First-principles data

a LaNiSi(100) slab [I4_1md] (d_slab = 8.4 Å) was studied in PET-OMat-S (machine-learned potential), where its surface energy σ equals 1.1 J m-2.
delta-GaSe [P63mc] was studied in DFT (LDA), where its calculated energy gap equals 0.6 eV. In experiments on GaSe (P63mc), the band gap is 2.3 eV (film, 3 layers, 77 K, scanning tunnelling spectroscopy).
a palladium(311) slab (d_slab = 10.5 Å) was studied in PBE+D2 (remark: doubtful: it includes the strain energy of another functional's geometry), where its surface energy σ equals 2.4 J m-2. In experiments on Pd (fcc, Fm-3m), the mean surface energy is 2.1 J/m².
a rutile rhodium dioxide(110) slab (d_slab = 9.5 Å) was studied in r2SCAN+rVV10, where its workfunction equals 6.7 eV.
Within DFT-PBEsol, a neutral Pb-site vacancy (V_Pb) (next to 10 Pb and 2 Sb) in Pb5Sb [R32] (24-site supercell) is found to have an avg. 1NN radial relaxation around the defect (+ outward, − inward) of -0.032 Å and a largest host-atom relaxation distance of 0.136 Å.
Within PBEsol+D3(BJ), the (100) surface of BaAl4 [I4/mmm] (11.3 Å film) is found to have a workfunction of 3.5 eV.
a K2NiF4-type Ba2RuO4(001) slab [I4/mmm] (d_slab = 20.4 Å) was studied in DFT-PBE, where its surface energy σ equals 0.4 J m-2.
A neutral Ni vacancy (site 2 of 2) in CoNi3Si8 [Pmmm] (24-atom cell) was studied in AM05, where its DOS within ~0.4 eV of EF equals 0.248 states/eV per atom.